According to r²SCAN+rVV10, Mg2PI (space group R-3m) has a mean atomic volume of 23 Å^3/atom.
At the PBE level, FeBaF4 (space group Cmc21) shows a mean atomic volume of 16 Å^3/atom. As measured, it has a volume of 15.33 Å³/atom (diffraction).
According to r²SCAN+rVV10, LuSF (space group P4/nmm) has a mean atomic volume of 15 Å^3/atom. Experimentally, LuSF (R-3m) has a volume of 18.72 Å³/atom (diffraction).
At the r2SCAN level, Mo2Ti3As4 (space group C2/m) shows a mean atomic volume of 18 Å^3/atom.
At the r2SCAN level, ZrPt2Si (space group Cmcm) shows a mean atomic volume of 16 Å^3/atom.
At the r2SCAN level, Mn4BeB3 (space group Pm) shows a mean atomic volume of 9 Å^3/atom.
At the r²SCANh level, Zn2SiS4 (space group I-4) shows a mean atomic volume of 20 Å^3/atom.
According to PBE, Tl2SiS3 (space group P-1) has a mean atomic volume of 32 Å^3/atom.
According to r2SCAN, GaZn2Ge2As5 (space group C2) has a mean atomic volume of 23 Å^3/atom.
At the r²SCAN+rVV10 level, Hf5Bi2S13 (space group C2/m) shows a mean atomic volume of 24 Å^3/atom.
According to r²SCAN+rVV10, europium(II) carbodiimide (space group R-3m) has a mean atomic volume of 16 Å^3/atom.
According to r2SCAN, HgMgRb2F6 (space group P4/mmm) has a mean atomic volume of 16 Å^3/atom.
At the HSE06 level, gamma-Fe2SiO4 (space group Fd-3m) shows a mean atomic volume of 10 Å^3/atom. In the lab, it shows a volume of 9.98 Å³/atom (293 K, diffraction).
According to HSE06, HgAs2O6 (space group P-31m) has a mean atomic volume of 11 Å^3/atom. When it is measured, the volume is 11.28 Å³/atom (293 K, diffraction).
According to PBE, Ni2LaP2 (space group I4/mmm) has a mean atomic volume of 16 Å^3/atom. In experiments on it, the volume is 15.47 Å³/atom (diffraction).
At the r2SCAN level, Mg2AsI (space group R-3m) shows a mean atomic volume of 25 Å^3/atom.
According to HSE06, LuLiO2 (space group R-3m) has a mean atomic volume of 14 Å^3/atom.
At the r2SCAN level, Be2BC (space group P-3m1) shows a mean atomic volume of 7 Å^3/atom.
At the PBE level, LaSc(BO3)2 (space group R-3) shows a mean atomic volume of 12 Å^3/atom.
At the r2SCAN level, Tl6MgNa2 (space group P63/mcm) shows a mean atomic volume of 28 Å^3/atom.
According to r²SCAN+U, Mn2O4H (space group P2/m) has a mean atomic volume of 9 Å^3/atom.
According to r2SCAN, ThMnAsN (space group P4/nmm) has a mean atomic volume of 19 Å^3/atom.
According to PBE, IrOsLaSi2 (space group I-4m2) has a mean atomic volume of 18 Å^3/atom.
At the r2SCAN level, Th6GeSi2 (space group I4/mcm) shows a mean atomic volume of 28 Å^3/atom.
At the r2SCAN level, CrCaLi2O4 (space group I-42m) shows a mean atomic volume of 11 Å^3/atom.
According to r²SCAN+U, CrKBr2F2 (space group P2/c) has a mean atomic volume of 24 Å^3/atom.
At the r2SCAN level, Be4LiPSe3 (space group P3m1) shows a mean atomic volume of 17 Å^3/atom.
According to r2SCAN, PtCuF6 (space group I4/m) has a mean atomic volume of 14 Å^3/atom. Experimentally, PtCuF6 (P-1) has a volume of 12.28 Å³/atom (diffraction).
At the r2SCAN level, Lu3C2Cl (space group P-3m1) shows a mean atomic volume of 17 Å^3/atom.
According to r2SCAN, IrCoGe2 (space group Pmn21) has a mean atomic volume of 14 Å^3/atom.
At the r²SCAN+U level, tetragonal scheelite bismuth orthovanadate shows a mean atomic volume of 13 Å^3/atom. Experiment gives BiVO4 (Pbcn) a volume of 13.51 Å³/atom (diffraction).
At the r²SCAN+U level, Ag3Mn2F7 (space group I4/mmm) shows a mean atomic volume of 14 Å^3/atom.